DFT results

Calculations on a Cr_W center (site 1 of 2) in ordered Mo₀.₅W₀.₅N [P3m1, no. 156] (1 in 8) with RPBE (remark: doubtful) yield a DOS within ~0.4 eV of E_F of 0.435 states/eV per atom.
Calculations on lutetium trifluoride (LuF₃) [P3̄m1, no. 164] with HSE06@PBE yield a computed maximum gap around the Fermi energy of 9.787 eV and a computed energy gap between occupied and unoccupied states of 9.787 eV.
Calculations on Al₂GaN₃ [Cmc2₁, no. 36] with PBEsol yield a formation enthalpy of -1.22 eV per atom.
Calculations on an Al_Ge center (site 4 of 5) in ordered Si₀.₁₂₅Ge₀.₈₇₅ [Amm2, no. 38] (1 in 28) with GFN1-xTB (tight binding) yield a computed energy gap between occupied and unoccupied states of 0.000 eV.
With rev-vdW-DF2, we obtain for a sheet of HfZrSn2S8 [Pm] (2 layers) a VBM depth below vacuum of 6.77 eV.
When Mo2SBr2 (Cmcm) is measured, the band gap is 1.64 eV (292 K, scanning tunnelling spectroscopy). With r2SCAN+D3(BJ), we obtain for Mo2SBr2 [Cmcm] a computed maximum gap around the Fermi energy of 1.203 eV and a computed energy gap between occupied and unoccupied states of 1.203 eV.
With PBEsol, we obtain for Ag₃As₂Ca₃P [P6̄, no. 174] a formation enthalpy of -0.81 eV per atom.
Calculations on Si substituting for Ga in a sheet of GaSe (1 in 18) with MACE-MPA-0+D3(BJ) (machine-learned potential) yield a substitutional energy of 0.76 eV.
In experiments on K (Im-3m), the work function is 2.2 eV (photoelectric). Calculations on the (101̄0) surface plane of dhcp potassium metal [P6₃/mmc, no. 194] (12.2 Å film) with PBEsol yield an E_vac − E_F of 2.37 eV.
With optB86b-vdW, we obtain for a two-dimensional crystal of ordered CdI₁.₅Cl₀.₅ [R3̄m, no. 166] (1 layer) a VBM depth below vacuum of 6.43 eV.
Calculations on a neutral H interstitial in TiSi [Cmmm] (32-atom cell) with r2SCAN yield a maximum change in position of a host atom of 0.379 angstrom.
With PBE, we obtain for ordered Al₀.₇₅In₀.₂₅ [I4/mmm, no. 139] a volume of 19.3 Å^3/atom.
Calculations on ordered Sn₀.₁₂₅Si₀.₈₇₅ [Cm, no. 8] with PET-MAD-S 1.6 (machine-learned potential) yield a volume of 21.8 Å^3/atom.
With PBE, we obtain for ordered TlInI₀.₂₅Cl₀.₇₅Br [I4mm, no. 107] a formation enthalpy of -0.81 eV per atom.
With PBE, we obtain for a Liᵢ⁰ center in ordered Hf₀.₇₅Zr₀.₂₅O₂ [P2/m, no. 10] (24-atom cell, from the pure elements) (remark: doubtful: it includes the strain energy of another functional's geometry) a formation energy E_f of 0.30 eV.
In the lab, W0.5Mo0.5SSe (alloy, P63/mmc) shows an optical gap of 1.74 eV (nanostructure, UV-Vis absorbance). Calculations on ordered W₀.₅Mo₀.₅SSe [P6̄m2, no. 187] with HSE06 yield a computed maximum gap around the Fermi energy of 1.067 eV and a computed energy gap between occupied and unoccupied states of 1.067 eV.